Computed values

r2SCAN predicts that Cs4Au4Se2TeS [Imm2] has an atomic volume of 37.6 A^3/atom.
vdW-DF3-opt1 gives TlSiS3 [P-31m] (+1% equibiaxial strain in (0001)) an atomic volume of 22.7 A^3/atom.
BEEF-vdW predicts that Ru2FePd5 [I4/mmm] (remark: not the ground state) has an atomic volume of 14.9 A^3/atom.
PET-OMAD-S (machine-learned potential) gives magnesium metavanadate (MgV2O6) [C2/m] an atomic volume of 13.1 A^3/atom. Experimentally, MgV2O6 (C2/m) has a volume of 11.28 Å³/atom (diffraction).
r2SCAN predicts that RhCu [P4/mmm] has an atomic volume of 12.9 A^3/atom.
LDA predicts that HfTi2GeO8 [Cmmm] has an atomic volume of 10.4 A^3/atom.
PET-MAD-S 1.6 (machine-learned potential) predicts that CaMg2P2O8 [P-3] has an atomic volume of 13.4 A^3/atom.
vdW-DF-cx predicts that TaNbTe2 [P-62m] has an atomic volume of 21.2 A^3/atom.
HSE06 predicts that In4S2Te3Se [P1] has an atomic volume of 33.2 A^3/atom.
HISS gives Cd4ZnSTe4 [R3m] an atomic volume of 31.4 A^3/atom.
LDA gives CuAlSSe [Cc] an atomic volume of 19.5 A^3/atom.
r²SCAN+D3(BJ) predicts that InGaS3 [Cmc21] (-1.5% equibiaxial strain in (010)) has an atomic volume of 21.9 A^3/atom.
HSE06 gives NbNiGe [P63mc] an atomic volume of 14.3 A^3/atom.
r2SCAN predicts that Ge5SSe3Te [R3m] (at 3 GPa) has an atomic volume of 22.2 A^3/atom.
HSEsol+SOC gives Nb4GaSi [I422] an atomic volume of 16.2 A^3/atom.
r2SCAN gives ruthenium metal (Ru) [Fmm2] an atomic volume of 13.7 A^3/atom. Experimentally, Ru (P63/mmc) has a volume of 13.55 Å³/atom (diffraction).